{"compound": "Pd5Ag4", "space_group": "#12", "method": "r2SCAN", "cell volume per atom [Å³ per atom]": 15.9}
{"compound": "In2GaAlP4", "space_group": "#160", "system": "biaxially strained by +1.6% in the (0001) plane", "method": "r2SCAN", "cell volume per atom [Å³ per atom]": 23.5}
{"compound": "Zr3Pt2NiSi3", "space_group": "#44", "method": "PET-OMat-S (machine-learned potential)", "cell volume per atom [Å³ per atom]": 18.2}
{"compound": "RbLi3S2", "space_group": "C2/m", "method": "r2SCAN", "cell volume per atom [Å³ per atom]": 20.6}
{"compound": "hcp Ni", "space_group": "P63/mmc", "method": "LDA", "cell volume per atom [Å³ per atom]": 10.1, "experimental value": "Ni (Fm-3m): volume 10.94 Å³/atom (diffraction)"}
{"compound": "ordered W0.5Mo0.5", "space_group": "#35", "system": "biaxially strained by +3% in the (001) plane", "method": "r2SCAN", "cell volume per atom [Å³ per atom]": 16.4}
{"compound": "Y6As5S", "space_group": "#12", "system": "biaxially strained by +2% in the (001) plane", "method": "SevenNet-0 (machine-learned potential)", "cell volume per atom [Å³ per atom]": 24.8}
{"compound": "C6H4ClNO", "space_group": "P21", "system": "-1% biaxial strain in the (100) plane", "method": "r2SCAN+D4", "cell volume per atom [Å³ per atom]": 11.5}
{"compound": "Si4H8N2S2", "space_group": "#15", "method": "rVV10", "cell volume per atom [Å³ per atom]": 13.8}
{"compound": "Ti5V2", "space_group": "#166", "method": "OFR2", "cell volume per atom [Å³ per atom]": 15.9}
{"compound": "CsNbN2", "space_group": "#227", "method": "PET-OMat-S (machine-learned potential)", "cell volume per atom [Å³ per atom]": 22.8}
{"compound": "CaF2-type nickel disilicide", "system": "biaxially strained by +1.5% in the (001) plane", "method": "SevenNet-l3i5 (machine-learned potential)", "cell volume per atom [Å³ per atom]": 13.5, "experimental value": "unstrained NiSi2 (Fm-3m): volume 13.17 Å³/atom (diffraction)"}
{"compound": "Zr3GaC", "space_group": "#221", "method": "HSE06", "cell volume per atom [Å³ per atom]": 18.0}
{"compound": "CdZnO2", "space_group": "I41/amd", "system": "at 5 GPa", "method": "r2SCAN", "cell volume per atom [Å³ per atom]": 11.2}
{"compound": "MoAl8", "space_group": "#139", "method": "HISS", "cell volume per atom [Å³ per atom]": 15.6}
{"compound": "NaAgGaAlO4", "space_group": "#82", "system": "I-4 ordering, 100% unlike pairs", "method": "SevenNet-l3i5 (machine-learned potential)", "cell volume per atom [Å³ per atom]": 13.4}